DFT results

| Crystal | Symmetry | System | Method | Remark | Result | experiment |
|---|---|---|---|---|---|---|
| monoclinic AsPNb₂O₈ | Pc | - | SevenNet-0 (machine-learned potential) | - | polycrystalline transverse sound velocity 1.909 km/s; Θ_D (elastic) 265.4 K | - |
| monoclinic Mo₃S₄SeTe | Cm | sheet, 1 layer | r2SCAN+D3(BJ) | - | ⟨d_NN⟩ 2.445 Å; thickness t measured between outermost atomic centres 3.694 Å; lattice parameter a 3.253 Å; cell length b 16.79 Å | - |
| rhombohedral NaLiNb₂O₆ | R3 | Mg at the Li position, 1 in 4 | PBEsol | - | lattice parameter a 5.333 Å; cell parameter along the c axis 13.79 Å; ⟨d_NN⟩ (dopant site, 6-fold coordination) 2.152 Å; volumetric strain based on volume per atom -0.207 % | - |
| rhombohedral AuAg | R-3m | (10-10)-oriented surface, 6.8 Å film | PBEsol | doubtful: it includes the strain energy of another functional's geometry | specific surface energy 1.43 J/m2 | - |
| Cu2InAlO4 | R-3m | neutral In vacancy, 32-atom cell, from the pure elements | SevenNet-0 (machine-learned potential) | - | E_form 4.84 eV | - |
| orthorhombic Cs₂PbSnICl₅ | Pmmm | - | PET-OMat-S (machine-learned potential) | - | maximum phonon frequency at Γ (simulation cell) 227.3 cm^-1 | - |
| MgZnO2 | P3m1 | neutral O vacancy (next to 4 Zn), 32-atom cell | HSE06@PBE | - | calculated widest band gap in the vicinity of the Fermi level 2.865 eV; calculated HOMO-LUMO energy gap ΔE_HL 2.865 eV | MgZnO2 (alloy, P63mc): band gap = 4.5 eV (film) |
| cubic ordered Zr₀.₂₅Ti₀.₇₅N | Pm-3m | neutral N monovacancy (next to 6 Ti), 32-atom cell, from the pure elements | PBEsol | - | E_form 2.58 eV | - |
| orthorhombic In₄PSbAs₂ | Pmm2 | - | PET-OMat-S (machine-learned potential) | - | bulk modulus K 46 GPa | - |
| rhombohedral SbBN₂ | R3m | (11-20)-oriented surface, 8.6 Å film | PBEsol | doubtful: the cells may differ in a second way, such as a distortion that only some of them made, so their differences needn't come from the stated change | conduction band minimum below the vacuum level 2.79 eV | - |
| rhombohedral RbCl (rubidium chloride) | R-3m | Ba at the Rb position, under +1% of biaxial strain in the (111) plane, 12.5% Ba | PBE | doubtful | cell parameter along the c axis 6.900 Å; ⟨d_NN⟩ (dopant site, 8-fold coordination) 3.381 Å; volumetric strain based on volume per atom 1.108 % | - |
| hexagonal W₂MoN₃ | P-62m | (10-10)-oriented surface, 17.2 Å film | PET-MAD-S 1.6 (machine-learned potential) | - | specific surface energy 2.19 J/m2 | - |
| trigonal ordered In₀.₅Ga₀.₅S | P3m1 | - | PBE+D3(BJ) | - | lattice parameter a 3.729 Å; cell parameter along the c axis 15.75 Å; ρ 4.354 g/cc; ⟨d_NN⟩ 2.445 Å; average interlayer spacing 7.875 Å | - |
| tetragonal LaYScAlO₆ | I-4 | - | PBEsol | - | enthalpy of mixing ΔH_mix from the I-42m end members LaYAl₂O₆ and LaYSc₂O₆ -1.853 meV per atom | - |
| KCaCO₃F | - | (11-20) film, about 8 Å thick, with Se for the outermost O | HSE06 | - | calculated lowest direct band-gap energy E_dir 3.735 eV | - |
| NaNbO3 | R3c | - | HSE06@PBE | - | calculated bandgap energy 4.57 eV | NaNbO3 (Pbcm): band gap = 3.48 eV |
| monoclinic Li₂Ag₅ | C2/m | - | PET-OMAD-S (machine-learned potential) | - | bulk modulus K 67 GPa | - |
| Zn2SSe | P-4m2 | under -1% of biaxial strain in the (001) plane | HSE06@PBE | - | calculated widest band gap in the vicinity of the Fermi level 2.528 eV; calculated HOMO-LUMO energy gap ΔE_HL 2.528 eV | - |
| cubic titanium(IV) carbide | - | - | PBEsol | - | lattice parameter a 4.300 Å | a = 4.329 Å (face-centred cubic) |
| tetragonal Ti₂Nb₂CN₃ | I4/mmm | - | PBEsol | - | atomic volume 10.1 Å3/atom | - |
| tetragonal NbW₂Mo₂ | I4mm | neutral W monovacancy (8-fold site), 25-atom cell, from the pure elements | LDA | doubtful: it includes the strain energy of another functional's geometry | E_form 4.32 eV | - |
| rhombohedral NiClI | R3m | - | PBE+D3(BJ) | - | atomic volume 23.9 Å3/atom | - |
| tetragonal PbCaZrTiO₆ | I-4 | - | AM05 | doubtful: the cell and its end members may not have kept one structure | enthalpy of mixing ΔH_mix from the I-42m end members PbCaTi₂O₆ and PbCaZr₂O₆ 4.794 meV per atom | - |
| AuCu3-type YIn3 | Pm-3m | (111) surface, 10.5 Å film | PBEsol | - | vacuum work function 4.06 eV | - |
| Mg3Zn2O5 | I4/mmm | - | PBE | - | lattice parameter a 3.031 Å; cell parameter along the c axis 21.44 Å; ρ 4.783 g/cc; ⟨d_NN⟩ 2.126 Å; smallest interatomic separation 2.109 Å | - |
| B20 NiSi | P213 | (001) surface, 6.8 Å film | PBEsol | - | vacuum work function 4.78 eV | NiSi (Pnma): work function = 4.82 eV |
| GaVC2 | R3m | Ge substituting for V, 1 in 7 | PBE | - | energy of substitution 1.82 eV | - |
| BiSb3Te6 | Cm | sheet, 2 layers | r2SCAN+rVV10 | - | ionisation energy 4.51 eV | - |
| monoclinic Li₂Mo₆P₃Cl₃ | Pm | sheet, 1 layer | HSE06@PBE | doubtful | ionisation energy 4.00 eV | - |
| hexagonal La₃Y | P6₃/mmc | Ca at the Y position, 1 in 6 | PBE | - | near-Fermi-level density of states (DOS, window half-width ≈ 0.4 eV) 1.758 states/eV per atom | - |
| Mo2Se3Te | P3m1 | Cl substituting for Se (site 1 of 6), 5.56% Cl | HSE06 | doubtful: the moment doesn't fit the electron count, so bands are partly filled on this k-mesh | calculated widest band gap in the vicinity of the Fermi level 0.799 eV; calculated HOMO-LUMO energy gap ΔE_HL 0.000 eV; total magnetic moment per cell 0.503 μB; maximum atom-resolved spin moment 0.078 μB | Mo2Se3Te (alloy, P63/mmc): optical gap = 1.42 eV (1 layer, photoluminescence peak) |
| Fe₃Pt | - | (111) film, about 9 Å thick, with Ni for the outermost Fe | PBE | - | near-Fermi-level density of states (DOS, window half-width ≈ 0.2 eV) 0.997 states/eV per atom; spin polarization around the Fermi energy -71.57 %; maximum atom-resolved spin moment 2.864 μB | - |